Relaxed structures from a DFT study of Li on Zr's site in ZrSiO4 (I41/amd)

They can include metastable forms and reference structures, such as a clean host or a free molecule. Learned potentials proposed many of the starting structures, and made any amorphous part.

A periodic cell (LiO64Si16Zr15, charge +1), relaxed in DD-RSH-CAM with forces of up to 0.13 eV/Å left:
96
Lattice="6.6226 -6.6226 5.988 6.6226 6.6226 5.988 -6.6226 -6.6226 5.988" pbc="T T T"
O -1.222 -1.49 2.622
O 1.219 -1.512 2.586
Si 0.013 -1.579 3.638
Zr 3.285 1.706 3.728
O 0.016 -3.147 4.094
O 3.282 -2.827 4.13
O 3.291 -0.392 4.114
O 0.1 -0.611 4.895
Si 3.265 -1.596 5.149
Zr 0.005 -5.148 5.313
O -4.489 -4.944 5.656
O -2.07 -4.944 5.69
O 2.084 -4.949 5.7
O 4.501 -4.943 5.665
O 2.14 1.662 5.673
O 4.593 1.655 5.703
O 5.854 -0.862 6.092
O 4.62 -1.506 6.161
O 2.213 -1.686 6.347
Si -3.298 -4.939 6.743
Zr 6.603 5.091 6.721
Si 3.312 -4.93 6.755
Si 3.348 1.66 6.756
Zr 0.029 -1.567 6.863
Li 7.208 -2.123 7
O 0.044 -3.722 7.094
O -0.018 -6.16 7.202
O 6.617 -6.186 7.186
O 6.635 -3.828 7.165
O 6.611 2.896 7.257
O -3.293 -6.155 7.803
O 3.294 -6.14 7.836
O -3.31 -3.748 7.84
O 3.351 -3.728 7.838
O 3.332 0.44 7.815
O 3.344 2.876 7.823
Zr -3.319 -8.262 8.176
Zr 3.298 -8.254 8.247
Si 0.003 -4.9 8.216
Si 6.623 -4.97 8.255
Zr 3.381 -1.633 8.328
O -1.231 -8.31 8.617
O 1.186 -8.171 8.71
O -1.2 -1.59 8.666
O 1.211 -1.596 8.693
O 5.318 -1.657 8.809
O 7.895 -1.674 8.788
Si 6.63 2.365 8.76
O 1.183 -4.925 9.331
O -1.198 -4.848 9.302
O 5.39 1.535 9.322
O 7.869 1.529 9.316
O 5.432 -5.018 9.365
O 7.819 -4.998 9.357
Si -0.052 -8.389 9.704
Zr 3.34 -4.978 9.739
Si 6.613 -1.685 9.729
Si -0.009 -1.545 9.743
Zr 9.961 1.638 9.743
Zr 3.297 1.662 9.744
O 3.369 -9.47 10.126
O 3.345 -7.06 10.162
O 3.245 -2.882 10.185
O 9.962 -2.868 10.198
O 3.28 -0.443 10.177
O 9.936 -0.427 10.194
O 0.018 -9.588 10.685
O -0.4 -7.077 10.801
O 6.615 -2.896 10.839
O -0.011 -2.78 10.81
O -0.011 -0.381 10.839
O 6.624 -0.508 10.88
Si 3.413 -8.283 11.241
Zr -0.021 -4.729 11.157
Si 3.293 -1.659 11.234
Zr 0.005 -11.505 11.293
Zr 6.631 -4.94 11.252
Si 9.922 -1.645 11.25
O 1.986 -5.029 11.712
O 4.458 -4.96 11.653
O 4.705 -8.34 12.22
O 4.505 -1.656 12.3
O 2.084 -1.648 12.295
O 8.714 -1.65 12.338
O 11.135 -1.642 12.318
O 2.274 -8.261 12.351
Si 3.251 -4.976 12.742
Zr 6.614 -1.688 12.735
O 6.631 -6.137 13.142
O 6.64 -3.745 13.167
O 3.347 -6.173 13.819
O 3.242 -3.748 13.793
Zr 3.245 -8.253 14.235
Si 6.628 -4.947 14.252
O 5.401 -4.968 15.286
O 7.856 -4.986 15.284

A periodic cell (LiO64Si16Zr15, charge +3), relaxed in DD-RSH-CAM with forces of up to 0.10 eV/Å left:
96
Lattice="6.6226 -6.6226 5.988 6.6226 6.6226 5.988 -6.6226 -6.6226 5.988" pbc="T T T"
O 1.182 -1.749 2.632
O -1.215 -1.72 2.655
Si 0 -1.628 3.736
Zr 3.28 1.657 3.724
O 3.357 -2.834 4.15
O 3.265 -0.418 4.085
O 0.052 -2.86 4.787
O 0.072 -0.432 4.808
Si 3.305 -1.585 5.15
Zr -0.014 -4.935 5.379
O 4.482 -5.072 5.61
O -4.522 -4.989 5.644
O -2.102 -4.935 5.683
O 2.102 -4.927 5.681
O 4.58 1.626 5.68
O 2.144 1.667 5.666
O 5.885 -0.845 6.09
O 4.638 -1.453 6.181
O 2.264 -1.659 6.346
Li 7.135 -2.297 6.553
Si -3.326 -4.975 6.724
Si 3.322 -4.959 6.747
Zr 0.115 -1.601 6.718
Si 3.353 1.652 6.749
Zr 6.59 5.058 6.706
O 6.624 -3.89 7.129
O 6.588 2.784 7.094
O 6.605 -6.263 7.241
O -0.012 -6.136 7.219
O 0.034 -3.705 7.179
O -3.332 -6.177 7.797
O 3.291 -6.159 7.84
O -3.322 -3.767 7.806
O 3.418 -3.728 7.799
O 3.376 0.449 7.835
O 3.348 2.876 7.812
Zr -3.349 -8.267 8.165
Si 0.01 -4.913 8.248
Zr 3.276 -8.269 8.282
Si 6.619 -4.994 8.259
Zr 3.453 -1.632 8.323
Si 6.612 2.19 8.526
O -1.258 -8.326 8.635
O -1.157 -1.565 8.642
O 1.277 -1.606 8.64
O 1.165 -8.173 8.732
O 5.566 -1.538 8.709
O 8.261 -1.214 9.245
O -1.205 -4.88 9.307
O 1.203 -4.934 9.341
O 7.831 -4.946 9.336
O 7.856 1.732 9.326
O 5.428 -4.984 9.362
O 5.388 1.754 9.362
Si -0.072 -8.413 9.711
Zr 3.357 -4.978 9.742
Si 0.065 -1.563 9.697
Zr 3.249 1.667 9.741
Zr 9.972 1.768 9.726
Si 6.621 -1.523 9.866
O 3.296 -9.477 10.148
O 10.006 -2.906 10.143
O 9.244 -0.621 10.125
O 3.343 -7.07 10.159
O 3.317 -2.866 10.154
O 3.339 -0.449 10.16
O 0.009 -9.589 10.726
O -0.397 -7.079 10.791
O 0.009 -2.79 10.77
O 6.671 -2.803 10.835
O 0.026 -0.407 10.815
O 6.555 -0.365 10.961
Zr -0.015 -4.757 11.1
Si 3.368 -8.28 11.234
Zr 6.63 -4.929 11.245
Si 3.293 -1.659 11.23
Zr -0.004 -11.568 11.265
Si 9.796 -1.831 11.29
O 2.004 -5.058 11.722
O 4.467 -4.97 11.659
O 11.074 -1.561 12.213
O 4.644 -8.294 12.256
O 2.066 -1.659 12.282
O 4.485 -1.665 12.317
O 2.25 -8.271 12.386
O 8.661 -1.785 12.406
Si 3.267 -5.002 12.749
Zr 6.567 -1.643 12.785
O 6.642 -6.156 13.115
O 6.6 -3.744 13.158
O 3.26 -3.76 13.8
O 3.353 -6.172 13.879
Zr 3.477 -8.331 14.069
Si 6.614 -4.966 14.218
O 5.394 -4.99 15.281
O 7.835 -4.984 15.271

A periodic cell (LiO64Si16Zr15, charge +2, net moment 1 μB), relaxed in DD-RSH-CAM with forces of up to 0.13 eV/Å left:
96
Lattice="6.6226 -6.6226 5.988 6.6226 6.6226 5.988 -6.6226 -6.6226 5.988" pbc="T T T"
O -1.236 -1.493 2.603
O 1.209 -1.495 2.602
Si -0.014 -1.574 3.636
Zr 3.295 1.666 3.75
O -0.007 -3.14 4.099
O 3.203 -2.885 4.136
O 3.286 -0.442 4.189
O 0.016 -0.598 4.89
Si 3.134 -1.682 5.178
Zr -0.006 -5.112 5.34
O -4.5 -4.968 5.672
O -2.084 -4.968 5.705
O 2.074 -4.981 5.702
O 4.492 -4.975 5.66
O 4.595 1.63 5.689
O 2.139 1.657 5.677
O 4.467 -1.696 6.227
O 2.017 -1.721 6.312
Li 7.055 -2.189 6.553
Zr 6.599 5.098 6.727
Si -3.309 -4.967 6.76
Si 3.303 -4.963 6.755
Si 3.357 1.633 6.751
Zr 0.009 -1.557 6.861
O 0.003 -3.714 7.084
O -0.003 -6.155 7.229
O 6.608 -6.17 7.177
O 6.654 -3.812 7.192
O 6.61 2.904 7.264
O -3.295 -6.176 7.838
O 3.281 -6.159 7.848
O -3.313 -3.768 7.848
O 3.352 -3.73 7.806
O 3.335 0.378 7.769
O 3.359 2.839 7.829
Zr -3.334 -8.277 8.195
Zr 3.308 -8.277 8.236
Si 0.004 -4.878 8.226
Si 6.623 -4.969 8.267
Zr 3.341 -1.668 8.318
O -1.232 -8.289 8.681
O 1.202 -8.272 8.665
O -1.192 -1.584 8.688
O 1.211 -1.595 8.701
O 5.329 -1.661 8.761
Si 6.616 2.364 8.764
O 7.872 -1.48 8.887
O -1.193 -4.837 9.314
O 1.205 -4.831 9.311
O 5.381 1.529 9.332
O 7.857 1.533 9.321
O 5.424 -5.016 9.363
O 7.819 -5.011 9.368
Si -0.008 -8.419 9.687
Zr 3.333 -4.985 9.749
Zr 9.937 1.62 9.735
Si 6.482 -1.663 9.808
Si 0.009 -1.536 9.762
Zr 3.305 1.648 9.76
O 3.368 -9.487 10.144
O 9.847 -0.483 10.134
O 3.296 -7.077 10.185
O 3.274 -2.881 10.186
O 9.942 -2.886 10.161
O 3.294 -0.454 10.181
O -0.009 -6.914 10.642
O 0.03 -9.5 10.794
O 6.602 -2.896 10.838
O -0.011 -2.749 10.837
O -0.006 -0.359 10.839
O 6.576 -0.495 10.918
Zr 6.625 -4.964 11.25
Zr 0.006 -4.71 11.165
Si 3.297 -1.664 11.249
Si 9.898 -1.678 11.23
Zr 0.002 -11.516 11.31
Si 3.369 -8.3 11.254
O 2.035 -4.985 11.686
O 4.489 -4.969 11.657
O 0.029 -6.933 11.931
O 4.64 -8.331 12.28
O 2.084 -1.652 12.308
O 4.508 -1.669 12.326
O 8.703 -1.682 12.322
O 11.118 -1.634 12.288
O 2.247 -8.318 12.398
Si 3.278 -4.975 12.738
Zr 6.616 -1.685 12.76
O 6.624 -6.136 13.166
O 6.62 -3.743 13.167
O 3.359 -6.185 13.806
O 3.263 -3.759 13.803
Zr 3.377 -8.288 14.18
Si 6.624 -4.935 14.263
O 7.85 -4.952 15.302
O 5.406 -4.934 15.313

A periodic cell (LiO64Si16Zr15, charge +3), relaxed in HSE06 with forces of up to 0.22 eV/Å left:
96
Lattice="6.6226 -6.6226 5.988 6.6226 6.6226 5.988 -6.6226 -6.6226 5.988" pbc="T T T"
O 1.188 -1.76 2.628
O -1.223 -1.724 2.65
Si -0.001 -1.63 3.733
Zr 3.278 1.655 3.726
O 3.266 -0.416 4.088
O 3.367 -2.85 4.156
O 0.051 -2.877 4.78
O 0.076 -0.428 4.806
Si 3.313 -1.592 5.155
Zr -0.016 -4.938 5.369
O 4.485 -5.098 5.608
O -4.533 -4.995 5.646
O -2.099 -4.933 5.679
O 2.094 -4.93 5.675
O 4.582 1.621 5.677
O 2.134 1.675 5.663
O 5.901 -0.828 6.127
O 4.643 -1.455 6.207
O 2.258 -1.671 6.349
Li 7.138 -2.286 6.549
Si -3.329 -4.98 6.725
Si 3.319 -4.965 6.747
Zr 0.115 -1.602 6.717
Si 3.348 1.653 6.749
Zr 6.591 5.056 6.701
O 6.603 -3.863 7.132
O 6.583 2.798 7.085
O 6.609 -6.258 7.233
O -0.011 -6.144 7.214
O 0.034 -3.696 7.178
O -3.33 -6.189 7.8
O 3.282 -6.169 7.841
O -3.331 -3.765 7.807
O 3.421 -3.724 7.794
O 3.364 0.442 7.834
O 3.349 2.887 7.811
Zr -3.346 -8.276 8.175
Si 0.01 -4.914 8.246
Zr 3.275 -8.268 8.282
Si 6.615 -4.984 8.255
Zr 3.459 -1.635 8.312
Si 6.611 2.195 8.523
O -1.261 -8.311 8.643
O -1.157 -1.558 8.64
O 1.291 -1.608 8.639
O 1.177 -8.15 8.738
O 5.569 -1.536 8.68
O 8.259 -1.198 9.226
O -1.216 -4.886 9.304
O 1.21 -4.938 9.343
O 7.836 -4.938 9.333
O 7.861 1.707 9.314
O 5.419 -4.986 9.362
O 5.379 1.731 9.351
Si -0.065 -8.401 9.718
Zr 3.354 -4.982 9.741
Si 0.073 -1.562 9.698
Zr 3.248 1.666 9.737
Zr 9.97 1.751 9.73
Si 6.619 -1.524 9.853
O 10.02 -2.898 10.131
O 9.24 -0.599 10.124
O 3.284 -9.485 10.154
O 3.345 -7.063 10.163
O 3.32 -2.877 10.154
O 3.348 -0.443 10.163
O 0.016 -9.582 10.738
O -0.385 -7.057 10.807
O 0.009 -2.796 10.771
O 6.67 -2.813 10.822
O 0.038 -0.398 10.815
O 6.546 -0.361 10.954
Zr -0.017 -4.766 11.108
Si 3.356 -8.279 11.241
Zr 6.627 -4.927 11.242
Si 3.297 -1.662 11.231
Zr -0.008 -11.565 11.269
Si 9.801 -1.823 11.287
O 1.993 -5.078 11.729
O 4.476 -4.972 11.662
O 11.086 -1.539 12.208
O 4.645 -8.304 12.257
O 2.062 -1.665 12.283
O 4.495 -1.672 12.32
O 2.228 -8.25 12.396
O 8.656 -1.785 12.405
Si 3.269 -5.01 12.753
Zr 6.567 -1.638 12.783
O 6.642 -6.161 13.115
O 6.597 -3.731 13.159
O 3.259 -3.758 13.802
O 3.368 -6.183 13.888
Zr 3.478 -8.333 14.078
Si 6.613 -4.963 14.219
O 5.389 -4.992 15.288
O 7.84 -4.982 15.273

A periodic cell (LiO64Si16Zr15, charge +2, net moment 1 μB), relaxed in HSE06 with forces of up to 0.19 eV/Å left:
96
Lattice="6.6226 -6.6226 5.988 6.6226 6.6226 5.988 -6.6226 -6.6226 5.988" pbc="T T T"
O -1.242 -1.494 2.606
O 1.219 -1.496 2.607
Si -0.013 -1.576 3.643
Zr 3.298 1.663 3.753
O -0.009 -3.156 4.11
O 3.214 -2.895 4.144
O 3.296 -0.436 4.198
O 0.014 -0.589 4.897
Si 3.153 -1.685 5.191
Zr -0.003 -5.112 5.326
O -4.508 -4.971 5.672
O -2.078 -4.968 5.691
O 2.068 -4.978 5.691
O 4.497 -4.992 5.655
O 4.598 1.634 5.686
O 2.126 1.659 5.676
O 2.015 -1.731 6.317
O 4.475 -1.689 6.251
Li 7.026 -2.158 6.596
Si 3.302 -4.97 6.75
Si 3.353 1.635 6.746
Zr 6.601 5.097 6.721
Si -3.306 -4.971 6.756
Zr 0.002 -1.561 6.862
O 0.002 -3.709 7.074
O -0.004 -6.165 7.224
O 6.609 -6.167 7.171
O 6.637 -3.788 7.198
O 6.612 2.907 7.246
O -3.288 -6.186 7.836
O 3.276 -6.17 7.846
O -3.313 -3.766 7.845
O 3.358 -3.726 7.797
O 3.327 0.37 7.762
O 3.358 2.847 7.828
Zr -3.331 -8.279 8.203
Zr 3.303 -8.28 8.239
Si 0.005 -4.878 8.221
Si 6.621 -4.962 8.266
Zr 3.343 -1.669 8.304
O -1.243 -8.273 8.693
O 1.207 -8.257 8.68
O -1.205 -1.587 8.69
O 1.219 -1.597 8.698
O 5.348 -1.646 8.745
Si 6.615 2.35 8.747
O 7.896 -1.495 8.87
O -1.201 -4.839 9.31
O 1.214 -4.831 9.307
O 5.373 1.505 9.305
O 7.865 1.514 9.296
O 5.417 -5.018 9.365
O 7.827 -5.015 9.363
Si -0.011 -8.411 9.7
Zr 3.331 -4.986 9.748
Zr 9.939 1.621 9.731
Si 6.519 -1.662 9.789
Si 0.008 -1.533 9.76
Zr 3.302 1.644 9.752
O 3.362 -9.496 10.143
O 9.833 -0.481 10.138
O 3.292 -7.072 10.185
O 3.283 -2.89 10.18
O 9.936 -2.898 10.159
O 3.298 -0.447 10.177
O -0.016 -6.9 10.673
O 0.022 -9.491 10.819
O 6.61 -2.9 10.83
O -0.007 -2.75 10.839
O -0.005 -0.347 10.837
O 6.589 -0.488 10.911
Zr 0.006 -4.711 11.173
Si 3.302 -1.667 11.245
Si 9.895 -1.69 11.235
Zr 0 -11.507 11.31
Si 3.355 -8.303 11.255
Zr 6.627 -4.965 11.253
O 2.034 -4.99 11.685
O 4.501 -4.969 11.658
O 0.02 -6.91 11.978
O 4.636 -8.346 12.275
O 2.08 -1.654 12.307
O 4.518 -1.668 12.327
O 8.696 -1.684 12.33
O 11.126 -1.642 12.287
O 2.214 -8.309 12.392
Si 3.283 -4.978 12.738
Zr 6.614 -1.679 12.757
O 6.623 -6.14 13.169
O 6.618 -3.729 13.169
O 3.373 -6.192 13.809
O 3.262 -3.753 13.805
Zr 3.359 -8.292 14.18
Si 6.625 -4.929 14.262
O 5.401 -4.925 15.316
O 7.856 -4.946 15.305

A periodic cell (LiO64Si16Zr15, charge -2, net moment 1 μB), relaxed in HSE06 with forces of up to 0.28 eV/Å left:
96
Lattice="6.6226 -6.6226 5.988 6.6226 6.6226 5.988 -6.6226 -6.6226 5.988" pbc="T T T"
O -1.237 -1.656 2.695
O 1.223 -1.656 2.686
Si -0.003 -1.656 3.748
Zr 3.312 1.65 3.757
O 3.31 -2.87 4.156
O 3.311 -0.442 4.156
O -0.02 -2.876 4.818
O -0.02 -0.436 4.818
Zr -0.001 -4.981 5.235
Si 3.309 -1.656 5.252
O -4.513 -4.976 5.646
O -2.091 -4.963 5.672
O 2.09 -4.962 5.669
O 4.509 -4.969 5.655
O 2.09 1.65 5.668
O 4.509 1.656 5.655
O 2.04 -1.656 6.269
O 4.46 -1.656 6.352
Si -3.316 -4.959 6.734
Si 3.309 -4.967 6.74
Si 3.309 1.654 6.74
Zr 6.632 4.967 6.729
Zr 0.026 -1.655 6.762
Li 6.373 -1.663 6.798
O -0.006 -3.752 7.149
O 6.633 -3.799 7.118
O 6.633 0.488 7.118
O 0 -6.177 7.168
O 6.621 -6.231 7.207
O 6.621 2.92 7.208
O -3.313 -6.166 7.818
O 3.314 -6.189 7.808
O 3.303 -3.761 7.821
O -3.351 -3.719 7.781
O 3.303 0.449 7.82
O 3.314 2.877 7.808
Zr -3.299 -8.279 8.241
Zr 3.302 -8.279 8.203
Si -0.004 -4.957 8.242
Si 6.623 -4.957 8.219
Zr 3.408 -1.656 8.201
Si 6.623 1.645 8.22
O -1.214 -8.279 8.621
O 1.229 -8.279 8.623
O -1.203 -1.657 8.672
O 1.234 -1.657 8.652
O 5.347 -1.657 8.802
O 7.965 -1.657 8.823
O 5.407 -4.956 9.319
O 7.838 -4.964 9.319
O -1.248 -4.923 9.277
O 1.232 -4.931 9.286
O 5.407 1.645 9.319
O 7.838 1.652 9.319
Si 0.005 -8.279 9.728
Zr 3.303 -4.932 9.725
Si 0.027 -1.656 9.746
Si 6.646 -1.656 9.726
Zr 3.302 1.62 9.723
Zr 9.935 1.661 9.743
O 3.319 -9.507 10.161
O 3.319 -7.051 10.161
O 3.293 -2.883 10.177
O 9.994 -2.884 10.18
O 3.293 -0.429 10.178
O 9.994 -0.428 10.18
O 0.007 -9.587 10.635
O 0.008 -6.97 10.633
O 0.018 -2.876 10.821
O 6.634 -2.871 10.838
O 0.018 -0.436 10.821
O 6.634 -0.441 10.838
Si 3.392 -8.279 11.187
Zr 6.622 -4.955 11.225
Si 3.313 -1.656 11.229
Si 9.959 -1.656 11.236
Zr -0.006 -11.505 11.267
Zr -0.006 -5.053 11.268
O 2.11 -4.959 11.634
O 4.532 -4.972 11.66
O 2.052 -8.279 12.231
O 4.524 -8.279 12.317
O 2.114 -1.656 12.327
O 4.529 -1.656 12.303
O 8.732 -1.655 12.291
O 11.154 -1.656 12.326
Si 3.307 -4.976 12.722
Zr 6.627 -1.656 12.724
O 6.617 -6.183 13.138
O 6.622 -3.758 13.156
O 3.272 -6.215 13.769
O 3.309 -3.769 13.806
Si 6.619 -4.978 14.231
Zr 3.284 -8.278 14.3
O 5.375 -5.011 15.265
O 7.854 -5.002 15.274

A periodic cell (LiO64Si16Zr15, charge +3, net moment 2 μB), relaxed in DD-RSH-CAM with forces of up to 0.14 eV/Å left:
96
Lattice="6.6226 -6.6226 5.988 6.6226 6.6226 5.988 -6.6226 -6.6226 5.988" pbc="T T T"
O 1.2 -1.712 2.639
O -1.182 -1.705 2.658
Si 0.019 -1.644 3.746
Zr 3.296 1.713 3.734
O 3.295 -0.398 4.112
O 3.342 -2.84 4.152
O 0.047 -2.899 4.763
O 0.058 -0.444 4.812
Si 3.289 -1.596 5.15
Zr 0.018 -4.977 5.35
O -4.552 -4.929 5.688
O -2.112 -4.949 5.666
O 2.136 -4.935 5.684
O 4.579 -4.906 5.706
O 4.575 1.649 5.685
O 2.131 1.66 5.666
O 5.851 -0.846 6.104
O 4.635 -1.526 6.197
O 2.213 -1.659 6.334
Si -3.317 -4.947 6.744
Li 7.236 -2.086 6.73
Zr -0.008 -1.637 6.708
Si 3.338 1.661 6.747
Zr 6.609 5.034 6.734
Si 3.343 -4.92 6.757
O 6.622 2.767 7.104
O -0.023 -6.164 7.183
O 6.616 -6.197 7.184
O 0.039 -3.742 7.155
O 6.598 -3.771 7.296
O -3.315 -6.163 7.804
O 3.329 -6.126 7.837
O -3.331 -3.745 7.828
O 3.379 -3.694 7.823
O 3.347 0.443 7.82
O 3.323 2.866 7.828
Zr -3.313 -8.269 8.191
Zr 3.308 -8.257 8.248
Si -0.004 -4.945 8.226
Si 6.606 -5.103 8.338
Zr 3.178 -1.629 8.301
Si 6.634 2.161 8.53
O -1.222 -8.351 8.628
O -1.227 -1.624 8.625
O 1.185 -8.196 8.722
O 1.176 -1.618 8.656
O 7.849 -1.65 8.694
O 5.332 -1.484 8.9
O 1.184 -4.969 9.324
O 7.835 -4.984 9.332
O -1.209 -4.894 9.299
O 5.399 1.704 9.341
O 7.868 1.701 9.341
O 5.4 -4.996 9.361
Si -0.047 -8.435 9.718
Si -0.054 -1.592 9.706
Zr 3.275 1.7 9.745
Zr 9.991 1.656 9.743
Zr 3.316 -4.985 9.755
Si 6.751 -1.627 9.81
O 3.327 -9.473 10.135
O 3.366 -7.063 10.13
O 3.235 -2.863 10.165
O 9.939 -2.847 10.182
O 3.32 -0.448 10.153
O 9.939 -0.41 10.191
O 0.046 -9.601 10.755
O -0.412 -7.104 10.802
O 6.665 -2.855 10.847
O -0.022 -2.807 10.786
O -0.023 -0.425 10.809
O 6.669 -0.418 10.863
Zr -0.025 -4.775 11.095
Zr 0.011 -11.598 11.166
Si 3.386 -8.266 11.22
Si 3.299 -1.656 11.239
Si 9.933 -1.632 11.248
Zr 6.63 -4.952 11.282
O 2.006 -5.037 11.685
O 4.467 -4.947 11.654
O 4.64 -8.287 12.241
O 2.252 -8.218 12.325
O 4.517 -1.655 12.296
O 2.077 -1.638 12.296
O 11.154 -1.643 12.32
O 8.734 -1.634 12.35
Si 3.257 -4.968 12.736
Zr 6.63 -1.659 12.751
O 6.631 -6.172 13.121
O 6.644 -3.759 13.163
O 3.315 -6.15 13.836
O 3.261 -3.744 13.793
Zr 3.278 -8.244 14.196
Si 6.633 -4.983 14.213
O 5.427 -4.989 15.287
O 7.843 -5.025 15.281

A periodic cell (LiO64Si16Zr15, charge +2, net moment 1 μB), relaxed in DD-RSH-CAM with forces of up to 0.18 eV/Å left:
96
Lattice="6.6226 -6.6226 5.988 6.6226 6.6226 5.988 -6.6226 -6.6226 5.988" pbc="T T T"
O -1.236 -1.497 2.604
O 1.21 -1.496 2.6
Si -0.012 -1.575 3.636
Zr 3.296 1.669 3.751
O -0.005 -3.142 4.096
O 3.205 -2.885 4.139
O 3.28 -0.439 4.189
O 0.016 -0.601 4.891
Si 3.138 -1.679 5.176
Zr -0.003 -5.115 5.335
O -4.499 -4.967 5.672
O -2.082 -4.969 5.702
O 2.076 -4.981 5.702
O 4.494 -4.976 5.66
O 4.593 1.634 5.687
O 2.137 1.661 5.677
O 4.467 -1.688 6.229
O 2.02 -1.723 6.31
Li 6.987 -2.166 6.612
Si 3.356 1.637 6.749
Zr 6.6 5.096 6.726
Si -3.306 -4.967 6.759
Si 3.305 -4.964 6.754
Zr 0.007 -1.557 6.862
O 0.003 -3.715 7.079
O -0.001 -6.155 7.227
O 6.611 -6.173 7.181
O 6.65 -3.813 7.193
O 6.614 2.901 7.26
O -3.295 -6.174 7.837
O 3.283 -6.16 7.849
O -3.309 -3.769 7.847
O 3.353 -3.731 7.804
O 3.336 0.38 7.766
O 3.358 2.841 7.83
Zr -3.335 -8.275 8.2
Zr 3.307 -8.277 8.235
Si 0.006 -4.877 8.223
Si 6.623 -4.971 8.268
Zr 3.341 -1.667 8.318
O -1.231 -8.282 8.68
O 1.202 -8.275 8.667
O 5.341 -1.659 8.749
O -1.191 -1.586 8.69
O 1.213 -1.593 8.702
Si 6.617 2.363 8.761
O 7.878 -1.52 8.887
O -1.192 -4.839 9.312
O 1.207 -4.831 9.308
O 5.382 1.527 9.325
O 7.856 1.527 9.318
O 5.425 -5.016 9.365
O 7.818 -5.003 9.369
Si -0.009 -8.418 9.689
Zr 3.333 -4.984 9.748
Zr 9.941 1.618 9.735
Si 6.482 -1.669 9.808
Si 0.01 -1.536 9.763
Zr 3.303 1.647 9.758
O 3.366 -9.486 10.147
O 9.856 -0.48 10.138
O 3.298 -7.078 10.185
O 3.281 -2.881 10.184
O 9.942 -2.885 10.16
O 3.299 -0.451 10.179
O 0 -6.915 10.641
O 0.019 -9.503 10.794
O 6.582 -2.897 10.843
O -0.006 -2.75 10.836
O -0.005 -0.359 10.84
O 6.582 -0.498 10.911
Zr 0.005 -4.71 11.16
Si 3.299 -1.663 11.245
Si 9.903 -1.677 11.23
Zr 0.002 -11.515 11.31
Si 3.365 -8.299 11.256
Zr 6.624 -4.967 11.254
O 2.037 -4.985 11.683
O 4.489 -4.972 11.656
O 0.023 -6.927 11.934
O 4.64 -8.335 12.278
O 2.087 -1.651 12.306
O 4.505 -1.663 12.327
O 8.703 -1.677 12.321
O 11.12 -1.641 12.291
O 2.242 -8.31 12.398
Si 3.279 -4.974 12.738
Zr 6.614 -1.685 12.76
O 6.626 -6.136 13.166
O 6.621 -3.741 13.169
O 3.356 -6.182 13.807
O 3.262 -3.758 13.802
Zr 3.379 -8.287 14.175
Si 6.626 -4.935 14.262
O 7.85 -4.952 15.302
O 5.407 -4.937 15.311

A periodic cell (LiO64Si16Zr15, charge -1), relaxed in r2SCAN with forces of up to 0.33 eV/Å left:
96
Lattice="6.6226 -6.6226 5.988 6.6226 6.6226 5.988 -6.6226 -6.6226 5.988" pbc="T T T"
O -1.211 -1.694 2.674
O 1.233 -1.666 2.72
Si -0.014 -1.667 3.761
Zr 3.311 1.639 3.753
O 3.331 -2.861 4.157
O 3.285 -0.431 4.178
O -0.073 -0.453 4.838
O -0.067 -2.871 4.856
Zr -0.009 -4.985 5.234
Si 3.314 -1.655 5.261
O 4.511 -4.964 5.649
O -4.516 -4.954 5.669
O -2.087 -4.936 5.678
O 2.077 -4.916 5.658
O 2.092 1.658 5.677
O 4.529 1.651 5.66
O 2.036 -1.67 6.279
O 4.491 -1.629 6.336
Si -3.308 -4.944 6.749
Si 3.303 -4.941 6.723
Zr 0.033 -1.669 6.745
Si 3.32 1.653 6.742
Zr 6.662 4.975 6.748
Li 6.335 -1.806 6.958
O 0.04 -6.187 7.146
O 6.639 -3.79 7.119
O 6.596 0.494 7.084
O 6.627 -6.234 7.213
O -0.053 -3.753 7.203
O 6.641 2.911 7.183
O -3.303 -6.177 7.811
O 3.31 -6.177 7.764
O -3.322 -3.743 7.849
O 3.3 -3.739 7.814
O 3.301 0.448 7.821
O 3.34 2.881 7.801
Zr 3.35 -8.264 8.185
Si 6.633 -4.948 8.22
Zr 3.418 -1.638 8.215
Si 6.613 1.635 8.213
Zr -3.291 -8.258 8.266
Si 0.011 -4.995 8.252
O 1.259 -8.361 8.564
O -1.186 -1.652 8.647
O 1.252 -1.66 8.649
O -1.177 -8.116 8.731
O 7.959 -1.678 8.73
O 5.37 -1.669 8.78
O 1.24 -4.973 9.307
O 7.844 -4.98 9.325
O 5.415 -4.941 9.312
O 5.397 1.653 9.308
O 7.83 1.66 9.306
O -1.18 -5.102 9.361
Si 0.089 -8.436 9.681
Zr 3.327 -4.913 9.708
Si 0.044 -1.663 9.732
Si 6.671 -1.666 9.7
Zr 3.293 1.654 9.738
Zr 9.94 1.676 9.732
O 3.368 -7.008 10.043
O 3.201 -9.469 10.128
O 3.315 -2.866 10.191
O 10.031 -2.886 10.202
O 3.318 -0.41 10.193
O 9.996 -0.425 10.198
O -0.063 -9.689 10.594
O 0.596 -7.221 10.798
O 0.022 -2.892 10.804
O 6.672 -2.875 10.82
O 0.029 -0.457 10.82
O 6.673 -0.442 10.8
Si 3.103 -8.183 11.097
Zr 6.62 -4.961 11.225
Si 3.339 -1.638 11.246
Zr -0.008 -11.571 11.277
Zr 0.029 -4.959 11.304
Si 9.989 -1.653 11.25
O 2.121 -4.939 11.647
O 1.533 -7.885 11.729
O 4.541 -4.985 11.666
O 8.749 -1.658 12.279
O 11.197 -1.652 12.319
O 2.126 -1.649 12.333
O 4.561 -1.647 12.325
O 4.088 -8.267 12.357
Si 3.322 -4.965 12.738
Zr 6.655 -1.654 12.696
O 6.615 -6.206 13.126
O 6.59 -3.754 13.175
O 3.25 -6.18 13.815
O 3.345 -3.732 13.8
Si 6.611 -5.003 14.227
Zr 3.306 -8.265 14.349
O 5.371 -5.078 15.26
O 7.852 -5.035 15.267
